Simulation summary

- Sr2Cu7AgAs4 (strontium copper silver arsenide) in Pm, #6, pair in the middle configuration: r2SCAN DOS near EF (about ±0.4 eV) 0.219 states/eV per atom, pair interaction energy E_int (negative values indicate attraction) -0.063 eV
- ScPd2Ga intermetallic in P6_3/mmc, #194, (10-10) surface, 11.1 Å thick film: PET-MAD-S 1.6 (machine-learned potential) specific surface energy 1.86 J/m²
- CaIrO3 in R-3, (0001) surface, 14.5 Å film: PBEsol theoretical band gap 0.00 eV; vs measured: bulk CaIrO3 (post-perovskite, Cmcm): band gap 0.34 eV (resistivity)
- ordered In0.25Ga0.5Al0.25As in Pm, #6, Hg_Ga (site 2 of 2), 1 out of 8: optB88-vdW (remark: doubtful: it includes the strain energy of another functional's geometry) ΔE_sub 1.55 eV
- Y2SiMoO8 in C2, neutral Y vacancy (site 2 of 2), 24-atom cell: r2SCAN net magnetic moment of the simulation cell (spin only) 3 Bohr magnetons, largest local magnetic moment (spin contribution) 0.628 Bohr magnetons
- CoNiPt2 intermetallic in P4/mmm, #123: PBEsol net magnetic moment μ 0.86 μB per atom
- IrNi5 in C2/m: MACE-MPA-0 (machine-learned potential) (remark: without LO-TO splitting) highest Γ-point phonon frequency 240 cm-1
- LaPS in Pnma, #62: HSE06 cell volume per atom 22.9 A^3/atom
- Pd2CuSn intermetallic in P4/mmm, #123: PBEsol DOS near EF (about ±0.4 eV) 0.472 states/eV per atom
- Mg3BN3 in P4/mmm, P substituting for B, 1 in 8: r2SCAN largest local magnetic moment (spin contribution) 0.133 Bohr magnetons
- CaCuPtO4 (calcium copper platinum oxide) in Imma, #74, Cl_O (4-fold site), 1 out of 16: v2-sregTM net magnetic moment of the simulation cell (spin only) 3 Bohr magnetons, largest local magnetic moment (spin contribution) 0.509 Bohr magnetons
- ordered Hf0.75Ti0.25SeTe in P3m1, #156, Ti_Te^0 (site 2 of 4), supercell size: 36 atoms: BEEF-vdW DOS near EF (about ±0.4 eV) 0.502 states/eV per atom